r²SCAN+rVV10 gives a nanosheet of tin dioxide (constrained to the PtO2 lattice) an ionization potential of 9.02 eV.
PET-MAD-S 1.6 (machine-learned potential) predicts that NiAs-type platinum monobismuthide has a volume of 23.1 Å³ per atom. When it is measured, the volume is 22.13 Å³/atom (diffraction).
MACE-MPA-0 (machine-learned potential) gives monoclinic Nb3Ta3CN5 (space group Cm, #8) (+1.6% (001) biaxial strain) an energy relative to the unstrained cell of 10.05 meV/atom and a mean in-plane stress, positive in tension of 8.962 GPa.
MACE-MPA-0 (machine-learned potential) gives Ce2CoO4 (space group I4/mmm) a lowest optical phonon at the zone centre (negative if imaginary) of 50.84 cm⁻¹.
DFT (PBE) predicts that tetragonal BTO (space group P4mm, #99) (+1% strain along [001], no Poisson relaxation) (remark: without LO-TO splitting) has a top optical phonon of 571 cm⁻¹. Experiment gives unstrained BaTiO3 (P4mm) a highest zone-centre phonon of 515 cm⁻¹ (single crystal, Raman).
DFT (PBEsol) gives trigonal ordered Si0.5Ge0.25Sn0.25 (space group P3m1, #156) (uniaxial strain ∥ [1-100]: -2.25%) a lattice constant a of 3.987 Å, a lattice constant c of 6.757 Å, a density of 4.347 g/cm³, a mean distance to the nearest neighbour of 2.441 Å, a shortest distance from Si to its first shell of neighbours of 2.398 Å and a longest distance from Si to its first shell of neighbours of 2.596 Å.
MACE-MPA-0 (machine-learned potential) gives ZnSnO3 (space group Pca21) a lowest optical phonon at the zone centre (negative if imaginary) of 66.77 cm⁻¹.
PBE+U gives orthorhombic RbAgNiF5 (rubidium silver nickel fluoride) (space group Imma, #74) a volume of 16.6 Å³ per atom.
MACE-MPA-0 (machine-learned potential) gives InAlSb2 (space group R3m) (+1.5% biaxial strain in the (0001) plane) a volume of 33.6 Å³ per atom.
DFT-LDA gives monoclinic ordered W0.75Mo0.25Se0.75Te1.25 (space group Pm, #6) (uniaxial strain ∥ [010]: +1.6%) a density of states within about 0.4 eV of the Fermi level of 0.291 states/eV per atom.
r2SCAN meta-GGA gives trigonal Ga2NAs (space group P3m1, #156) a lattice constant a of 3.601 Å, a lattice constant c of 11.90 Å, a density of 5.675 g/cm³, a mean distance to the nearest neighbour of 2.116 Å, a shortest distance from As to its first shell of neighbours of 2.326 Å and a longest distance from As to its first shell of neighbours of 2.466 Å.
GFN1-xTB (tight binding) gives trigonal ordered MoS1.75Se0.25 (space group P3m1, #156) (-1.5% (0001) biaxial strain) (remark: doubtful: it relaxed to a cell whose proportions differ from the given one's by over 8%) a hole mass (harmonic mean over directions) of 1.111 m_e, an energy relative to the unstrained cell of 4.721 meV/atom and a mean in-plane stress, positive in tension of -2.857 GPa.
DFT (PBE) gives tetragonal Ni6MgAlC2 (nickel magnesium aluminum carbide) (space group P4/mmm, #123) (P = 10 GPa) a density of states within about 0.2 eV of the Fermi level of 0.525 states/eV per atom.
DFT (PBEsol) gives orthorhombic ordered Zr0.5Ti0.5Ge (space group Pmma, #51) a density of 6.893 g/cm³, a mean distance to the nearest neighbour of 2.694 Å, a lattice constant a of 7.609 Å, a lattice constant b of 3.811 Å, a lattice constant c of 4.724 Å and a mean distance from the Zr site to its 12 nearest neighbours of 2.921 Å.
SevenNet-0 (machine-learned potential) predicts that Pb2ZrSnO6 (space group P4/mmm) has a lowest optical phonon at the zone centre (negative if imaginary) of -161.2 cm⁻¹.
DFT (PBEsol) predicts that monoclinic ordered Zr0.25Hf0.75O2 (space group P2/m, #10) has a mean electron mass of 0.88 electron masses.